Compound  Symmetry  System  Theory  Remark  Volume per atom [A^3/atom]  experiment
ZrSn3TeS7  Pm  -  r2SCAN+D3(BJ)  -  24.5  -
Ti2P2O9  P21/c, #14  +1.6% [010] uniaxial strain  r²SCAN  -  15.4  unstrained Ti2P2O9 (P-1): volume 14.88 Å³/atom (diffraction)
AlScSi2  P-3m1, #164  -  MACE-MPA-0 (machine-learned potential)  -  18.0  -
SeO2  Pmc21  at 2 GPa  PET-OMAD-S+D3(BJ) (machine-learned potential)  -  12.7  SeO2 (P42/mbc) at ambient pressure: volume 14.65 Å³/atom (173 K, diffraction)
GaInP2  P3m1, #156  (0001) in-plane biaxial strain of -3%  GFN1-xTB (tight binding)  -  23.1  -
BiScPb2O6  R-3, #148  +0.75% [0001] uniaxial strain  r²SCAN  -  14.3  -
In8Al2N8BiSb  Pm, #6  -  r²SCAN  -  17.9  -
Ge3Cl8  F-43c, #219  under 4 GPa  PET-MAD-S 1.6+D3(BJ) (machine-learned potential)  -  24.2  -
LiNaFr2Se2  P-4m2, #115  -3% [100] uniaxial strain  r²SCAN  -  32.4  -
PtBaO3  P63/mmc, #194  -  r²SCAN  -  15.3  -
Sr2BiSbO6  R-3  at 8 GPa  HSE  -  14.0  -
TaHf2S5Te  P3m1, #156  -  rVV10  -  23.0  -
CuRu2Zr3  P4/mmm, #123  -  MACE-MPA-0 (machine-learned potential)  -  17.7  -
Cu7Cr3  C2/m, #12  -  r²SCAN  not the ground state  12.0  -
Ga2AgPSe2  I-4m2, #119  (001) in-plane biaxial strain of -0.5%  MACE-MPA-0 (machine-learned potential)  -  24.0  -
La2AsSe  Fmmm, #69  -  GGA-PBEsol  -  27.9  -
Sc2GeO4  Fd-3m, #227  under 12 GPa  PET-OMat-S (machine-learned potential)  -  12.4  -
C5N4  R3c, #161  under 1 GPa  HSE06+D3  -  13.7  -
Sn8Ru  P-62m, #189  -  r2SCAN+rVV10  -  25.1  -
C11H13ClN2O  P-1, #2  +0.5% [100] uniaxial strain  rVV10  -  9.5  unstrained C11H13ClN2O (P-1): volume 9.93 Å³/atom (296 K, diffraction)
ZrAl2BaO6  P21/c, #14  under 5 GPa  GGA-PBEsol  -  13.1  -
Al4CuIr3La2  P-4m2, #115  -  GGA-PBEsol  -  18.5  -
ZnTe  F-43m, #216  -  HSE  -  29.0  volume 28.22 Å³/atom (diffraction)
AlPdTi  P63/mmc, #194  -  EAM (force field)  -  17.0  -
GaAg2ScS4  C2, #5  chemically ordered, I-4  r²SCAN  -  22.8  -
CdNa2SiSeS3  P2, #3  -  HSE  -  22.0  -
NiK3O2  P42/mnm, #136  (110) in-plane biaxial strain of -2%  PET-OMat-S (machine-learned potential)  -  21.3  unstrained NiK3O2 (P41212): volume 21.34 Å³/atom (diffraction)
CuCd7  Fmmm, #69  -  PET-OMat-S (machine-learned potential)  -  21.2  -
ZrSrO3  Cmcm, #63  -  PET-MAD-S 1.6 (machine-learned potential)  -  13.9  ZrSrO3 (Pnma): volume 13.79 Å³/atom (diffraction)
Ti3Pb  Cmcm  -  LDA  -  17.3  -
GaCd2AgSe4  Cm, #8  (010) in-plane biaxial strain of +2%  SevenNet-0+D3(BJ) (machine-learned potential)  -  27.1  -
ZnGaAlS4  I-4  -  CHGNet 0.3.0 (machine-learned potential)  -  21.8  -